- Ruddlesden–Popper Li2SrNb2O7 (I4/mmm, No. 139), (001)-plane biaxial strain: -3%: MACE-MPA-0 (machine-learned potential) volume per atom 12.2 Å³/atom; vs experiment: unstrained Li2SrNb2O7 (I4/mmm): volume = 11.76 Å³/atom (diffraction)
- stannite-type Cu2CdSnSe4, (001)-plane biaxial strain: -1.6%: PBEsol volume per atom 23.7 Å³/atom; vs experiment: unstrained Cu2CdSnSe4 (I-42m): volume = 24.26 Å³/atom (diffraction)
- cubic WO3 (Pm-3m, No. 221): PBE volume per atom 14.0 Å³/atom; vs experiment: WO3 (P21/c): volume = 13.24 Å³/atom (diffraction)
- rhombohedral MnZnTi2O6 (R3, No. 146): rigid-ion Morse (force field) volume per atom 10.8 Å³/atom
- hexagonal HgTe (P63/mmc, No. 194): PBEsol volume per atom 27.6 Å³/atom; vs experiment: HgTe (F-43m): volume = 33.85 Å³/atom (diffraction)
- orthorhombic Al4P3As (Amm2, No. 38), (001)-plane biaxial strain: -3.6%: PBE volume per atom 20.7 Å³/atom
- tetragonal NiCuAl2 (P4/mmm, No. 123), +1% axial strain in the [001] direction: revPBE volume per atom 12.9 Å³/atom
- InGa5P5As (P3m1), +1% uniaxial strain along [0001]: revPBE volume per atom 23.1 Å³/atom